When SnInAg (space group #160) is calculated with DFT-PBEsol, the formation energy is 0.0 eV/atom.
We ran DFT-PBE on LaNiBN (space group P4/nmm) and found that its formation energy is -1.0 eV/atom.
When 6H-carborundum (space group #186) is calculated with DFT-PBE, the formation energy is -0.3 eV/atom. Experiment gives it a formation enthalpy of -65.2 kJ/mol (6H, 298 K).
We ran DFT-PBEsol on Zn<sub>2</sub>MgTe<sub>3</sub> (space group #156) and found that its formation energy is -0.5 eV/atom.
We ran DFT-PBEsol on IrAgCu2 (space group I-4m2) and found that its formation energy is 0.3 eV/atom.
When VZrN<sub>2</sub> (space group #166) is calculated with DFT (LDA), the formation energy is -1.7 eV/atom.
When Cu<sub>2</sub>BaO<sub>2</sub> (space group #139) is calculated with MACE-MPA-0 (machine-learned potential), the formation energy is -1.1 eV/atom.
When Ti4C3N (space group Pm-3m) is calculated with PET-OMAD-S (machine-learned potential), the formation energy is -1.2 eV/atom.
When HgKAs (space group #194) is calculated with DFT-PBEsol, the formation energy is -0.4 eV/atom.
We ran DFT-PBEsol on ZrC<sub>2</sub> (space group #191) and found that its formation energy is 0.6 eV/atom.
We ran DFT-PBEsol on BeMoO<sub>4</sub> (beryllium molybdate) (space group #216) and found that its formation energy is -2.3 eV/atom.
We ran DFT-r2SCAN on TiPtRuNb (space group #99) and found that its formation energy is -0.7 eV/atom.
When LaPb3Te4 (space group Pm-3m) is calculated with PET-OMAD-S (machine-learned potential), the formation energy is -0.6 eV/atom.
When ordered Sc<sub>0.5</sub>In<sub>0.5</sub>N (space group #160) is calculated with MACE-MPA-0+D3(BJ) (machine-learned potential), the formation energy is -0.9 eV/atom.
We ran DFT-r2SCAN on LaGa2 (space group P6/mmm) and found that its formation energy is -0.8 eV/atom. Experimentally, it has a formation enthalpy of -207.6 kJ/mol (298 K, direct synthesis calorimetry).
When TiTaNb2C4 (space group P4/mmm) is calculated with DFT-r2SCAN, the formation energy is -0.8 eV/atom.
We ran DFT-PBE on hexagonal chromium disilicide and found that its formation energy is -0.3 eV/atom. In experiments on CrSi2 (P6422), the formation enthalpy is -100.5 kJ/mol (hexagonal, 298 K).
When half-Heusler NiTiSi is calculated with DFT-PBEsol, the formation energy is -0.8 eV/atom.
When Mg<sub>2</sub>H<sub>3</sub>F (space group #74) is calculated with DFT-PBE, the formation energy is -1.0 eV/atom.
When HfTaC<sub>2</sub> (space group #123) is calculated with PET-OMAD-S (machine-learned potential), the formation energy is -0.9 eV/atom.
We ran DFT (LDA) on MoWTiC<sub>2</sub> (space group #160) (remark: doubtful: it includes the strain energy of another functional's geometry) and found that its formation energy is -0.3 eV/atom.
We ran PET-OMat-S (machine-learned potential) on TaRuRhCu (space group P4mm) and found that its formation energy is -0.3 eV/atom.
We ran DFT-PBE on TaVAl6 (space group Cmmm) and found that its formation energy is -0.3 eV/atom.
We ran DFT-PBEsol on AlGa<sub>2</sub>P<sub>2</sub>As (space group #8) and found that its formation energy is -0.4 eV/atom.
We ran DFT-r2SCAN on Cu<sub>3</sub>NbS<sub>4</sub> (copper niobium sulfide) (space group #121) and found that its formation energy is -0.7 eV/atom.
When SnSi3C4 (space group P-43m) is calculated with DFT-PBEsol, the formation energy is 0.1 eV/atom.
We ran DFT-PBE on TiSiO<sub>4</sub> (titanium orthosilicate) (space group #216) (remark: doubtful: it includes the strain energy of another functional's geometry) and found that its formation energy is -2.8 eV/atom.
When defect chalcopyrite cadmium aluminum selenide (space group #82) is calculated with rSCAN (remark: doubtful: it includes the strain energy of another functional's geometry), the formation energy is -1.0 eV/atom.
When WVN (space group #129) is calculated with DFT-PBE, the formation energy is -0.3 eV/atom.
We ran DFT (LDA) on AuNi2Si (space group Fm-3m) (remark: doubtful: it includes the strain energy of another functional's geometry) and found that its formation energy is -0.2 eV/atom.
When BiCa<sub>2</sub> (space group #139) is calculated with DFT (LDA), the formation energy is -0.9 eV/atom.
We ran RPBE on ZrNb2CN2 (space group I4/mmm) (remark: doubtful: it includes the strain energy of another functional's geometry) and found that its formation energy is -0.9 eV/atom.